With DFT-r2SCAN, we obtain for G-phase Ti6Ni7Al16 a ΔEf of -0.60 eV atom⁻¹.

With r2SCAN+rVV10, we obtain for monoclinic LiCaAlN2 in P21/c, no. 14 a ΔEf of -1.27 eV atom⁻¹.

Calculations on trigonal Cs3Co2Cl9 in P-3m1, no. 164 with r2SCAN+U+rVV10 yield a ΔEf of -1.43 eV atom⁻¹.

Calculations on BaGeF6 in R-3m with DFT-PBE yield a ΔEf of -2.90 eV atom⁻¹.

With DFT-r2SCAN, we obtain for NaEuAs in P-62m a ΔEf of -1.04 eV atom⁻¹.

With DFT-HSE06, we obtain for tetragonal AuInI4 in I-4, no. 82 a ΔEf of -0.45 eV atom⁻¹.

Calculations on monoclinic Cu3FeSnS5 in Cm, no. 8 with DFT-r2SCAN yield a ΔEf of -0.44 eV atom⁻¹.

Calculations on tetragonal CrMo2O6 in P42/mnm, no. 136 with DFT-PBE yield a ΔEf of -1.94 eV atom⁻¹.

With r2SCAN+rVV10, we obtain for Cs2PbCl6 in Fm-3m a ΔEf of -1.69 eV atom⁻¹.

Calculations on cubic Ta13Sn3 in Fm-3, no. 202 with DFT-PBE yield a ΔEf of -0.06 eV atom⁻¹.

With DFT-r2SCAN, we obtain for cubic BeMn3O4 in P-43m, no. 215 a ΔEf of -2.11 eV atom⁻¹.

With DFT-r2SCAN, we obtain for orthorhombic LaY2GaO6 in Cmc21, no. 36 a ΔEf of -3.40 eV atom⁻¹.

With DFT-r2SCAN, we obtain for monoclinic KCrSi3O8 in Cm, no. 8 a ΔEf of -2.71 eV atom⁻¹.

Calculations on La2AlO3N in I4mm with DFT-r2SCAN yield a ΔEf of -3.06 eV atom⁻¹.

With r2SCAN+rVV10, we obtain for LiSmB4O8 in P21212 a ΔEf of -2.83 eV atom⁻¹.

With DFT-r2SCAN, we obtain for monoclinic PbV2O6 in C2/m, no. 12 a ΔEf of -2.28 eV atom⁻¹. In experiments on PbV2O6 (Pnma), the formation enthalpy is -1842 kJ/mol (room-temperature solution calorimetry).

With DFT-r2SCAN, we obtain for cubic Rb2TlAlH6 in Fm-3m, no. 225 a ΔEf of -0.18 eV atom⁻¹.

Calculations on orthorhombic VWO4 in Cmmm, no. 65 with r2SCAN+U yield a ΔEf of -2.33 eV atom⁻¹.

Calculations on Sr2Nb5O10 in Amm2 with DFT-r2SCAN yield a ΔEf of -2.88 eV atom⁻¹.

With DFT-r2SCAN, we obtain for orthorhombic Mg13TlPb5 in Pmmm, no. 47 a ΔEf of -0.12 eV atom⁻¹.

Calculations on tetragonal Ba4Bi2O in I4/mmm, no. 139 with r2SCAN+rVV10 yield a ΔEf of -1.73 eV atom⁻¹.

With r2SCAN+rVV10, we obtain for trigonal PbBr2 in P-3m1, no. 164 a ΔEf of -1.01 eV atom⁻¹. When PbBr2 (Pnma) is measured, the formation enthalpy is -278 kJ/mol (298 K).

Calculations on rhombohedral LuZnGaO4 in R3m, no. 160 with DFT-r2SCAN yield a ΔEf of -2.58 eV atom⁻¹.

Calculations on hexagonal BaAlGe in P-6m2, no. 187 with r2SCAN+rVV10 yield a ΔEf of -0.59 eV atom⁻¹.

Calculations on trigonal LiFeMo3Cl12 in P312, no. 149 with r2SCAN+U+rVV10 yield a ΔEf of -1.35 eV atom⁻¹.

Calculations on monoclinic Fe3O2Br5 in Cm, no. 8 with r2SCAN+U+rVV10 yield a ΔEf of -0.84 eV atom⁻¹.

Calculations on cubic Ba2HfWO6 in Fm-3m, no. 225 with DFT-r2SCAN yield a ΔEf of -3.09 eV atom⁻¹.

With r2SCAN+rVV10, we obtain for rhombohedral NbSCl in R3m, no. 160 a ΔEf of -1.46 eV atom⁻¹.

Calculations on orthorhombic La3SmAl2 in Fmm2, no. 42 with DFT-r2SCAN yield a ΔEf of -0.24 eV atom⁻¹.

Calculations on rhombohedral CsAsS2 in R3m, no. 160 with DFT-r2SCAN yield a ΔEf of -0.73 eV atom⁻¹.

With DFT-r2SCAN, we obtain for tetragonal LiNdS2 in P4/nmm, no. 129 a ΔEf of -1.94 eV atom⁻¹.

With r2SCAN+rVV10, we obtain for half-Heusler ScPdBi in F-43m, no. 216 a ΔEf of -0.91 eV atom⁻¹.